Calculated properties

crystal; symmetry; system; functional; remark; result; observed
CaAu4Bi2; R-3m; -; PBEsol; -; volume per atom 23.6 Å³/atom; -
monoclinic hafnium triselenide; No. 11; -2% biaxial strain in the (001) plane; TASK; -; "energy at which optical absorption first reaches 10 per micrometre 2.000 eV; R at 589 nm 33.05 %; index of refraction at 589 nm 3.576; optical constant k at λ = 589 nm 0.652; index of refraction at 193 nm 2.268; optical constant k at λ = 193 nm 1.620"; -
Ga5NAs3P; R3m; -; BEEF-vdW; -; calculated band-gap energy 0.00 eV; -
monoclinic LuScTl₂Se₄; No. 10; -; PET-OMat-S (machine-learned potential); -; "Hill shear modulus 23.84 GPa; Young's modulus (Voigt–Reuss–Hill average) 60.09 GPa; Poisson's ratio (Voigt–Reuss–Hill average) 0.260; polycrystalline longitudinal sound velocity 3.214 km/s; transverse elastic wave velocity in the polycrystal 1.830 km/s; θD from the mean sound velocity 200.5 K"; -
tetragonal LaRu₂GeSi; No. 107; -; r2SCAN; -; "lattice parameter along the a axis 4.266 Å; c-axis lattice parameter 10.06 Å; density 8.010 g/cm³; mean nearest-neighbor separation 2.564 Å; minimum first-shell coordination distance d_min of Ru 2.369 Å; d_max from Ru to its first coordination shell 2.450 Å"; -
hexagonal Mg₇Tl; No. 187; -; SCAN; -; density of states within about 0.2 eV of the Fermi energy 0.391 states/eV per atom; -
orthorhombic SrMg₂Ni; No. 63; -; r2SCAN; -; formation energy -0.06 eV atom⁻¹; -
orthorhombic ZnGaF₅; No. 71; -; PBEsol; -; formation energy -2.40 eV atom⁻¹; -
hexagonal Zr₃PtNiMnAl₃; No. 174; -; WC; doubtful; density of states within about 0.2 eV of the Fermi energy 0.672 states/eV per atom; -
tetragonal zinc orthotitanate; No. 95; +1.5% biaxial strain in the (001) plane; PBEsol; doubtful; orientationally averaged effective hole mass (harmonic average) 2.513 m_e; -
rhombohedral LiLa₂FeO₆; No. 148; -0.75% uniaxial strain along [0001]; WC; not the ground state; net magnetization 0.30 μB per atom; -
orthorhombic cupric oxide; No. 64; started as Cmce; r2SCAN+rVV10; -; volume per atom 10.0 Å³/atom; CuO (C2/c): volume 10.11 Å³/atom (diffraction)
La2InGa; P4/mmm; -; PBEsol; -; formation energy -0.54 eV atom⁻¹; -
CoNiCu; P3m1; -; RPA@PBEsol; doubtful: it includes the strain energy of another functional's geometry; relative total energy (P4/nmm phase taken as zero) 35.95 meV per atom; -
delafossite ScCuO2; R-3m; -; QSGW; -; calculated band-gap energy 4.84 eV; optical gap 3.88 eV (3-layer polytype, powder, UV-vis absorption spectra)
SrBiO3; P21/c; -1.5% biaxial strain in the (010) plane; mBJ; -; calculated band-gap energy 0.82 eV; -
hexagonal Mg₄CuPdGe₂; No. 187; +2% uniaxial strain along [1-100]; r2SCAN; -; "density of states within about 0.2 eV of the Fermi energy 0.323 states/eV per atom; strain energy 1.177 meV per atom; uniaxial stress (+ tensile, − compressive) 1.299 GPa"; -
trigonal Hg₄Zn₂S₃Te₃; No. 156; at 3 GPa; r2SCAN; -; volume per atom 26.9 Å³/atom; -
C18H10Cl2O2S2; P-1; at 1 GPa; MACE-MPA-0+D3(BJ) (machine-learned potential); -; volume per atom 11.1 Å³/atom; C18H10Cl2O2S2 (P-1) at ambient pressure: volume 11.20 Å³/atom (130 K, diffraction)
NbW6Al; P4/mmm; +1.6% biaxial strain in the (001) plane; r2SCAN; -; "lattice parameter along the a axis 4.558 Å; c-axis lattice parameter 6.267 Å; density 15.60 g/cm³; mean nearest-neighbor separation 2.762 Å; minimum first-shell coordination distance d_min of Nb 2.759 Å; d_max from Nb to its first coordination shell 2.759 Å"; -
Hf3ZrS7Se; P3m1; -; PET-OMat-S+D3(BJ) (machine-learned potential); -; volume per atom 21.9 Å³/atom; -
MgCrRh2; P4/mmm; -; AM05; -; formation energy -0.18 eV atom⁻¹; -
rhombohedral In₆AlP₂Sb₅; No. 160; -; vdW-DF2; doubtful: it includes the strain energy of another functional's geometry; formation energy -0.09 eV atom⁻¹; -
orthorhombic Tl₂ZnS₂; No. 72; -; HSE06; doubtful: it includes the strain energy of another functional's geometry; formation energy -0.51 eV atom⁻¹; -
orthorhombic CBr₂Se₄; No. 33; -; r2SCAN+rVV10; -; formation energy 0.05 eV atom⁻¹; -
monoclinic C₇H₆N₂; No. 4; at 0.5 GPa; SCAN+rVV10; doubtful; orientationally averaged effective hole mass (harmonic average) 5.759 m_e; -
tetragonal Fe₅Te₄; No. 87; -; MACE-MPA-0 (machine-learned potential); -; lowest ω_opt(Γ) (< 0 if imaginary) 67.47 cm-1; -
HfZr2Pt4Ge2Si2; Immm; -; PBEsol; -; calculated band-gap energy 0.00 eV; -
orthorhombic Ba₂SnBi₂; No. 36; -; PBEsol; -; volume per atom 38.5 Å³/atom; -
HfZrSi4C6; Cm; -; r2SCAN; -; median of the energy distribution of optical transitions 4.950 eV; -
CrP2Se6; R3; +1.5% biaxial strain in the (0001) plane; HSE06; -; calculated band-gap energy 0.00 eV; -
orthorhombic Sc₂TiGe; No. 63; -; PBEsol; doubtful: it relaxed to a cell whose proportions differ from the given one's by over 8%; "density of states within about 0.2 eV of the Fermi energy 1.186 states/eV per atom; spin polarisation of the electronic states near the Fermi level -31.44 %; Hill shear modulus 32.67 GPa; Young's modulus (Voigt–Reuss–Hill average) 87.49 GPa; maximum local spin moment 0.689 μ_B; Poisson's ratio (Voigt–Reuss–Hill average) 0.339"; -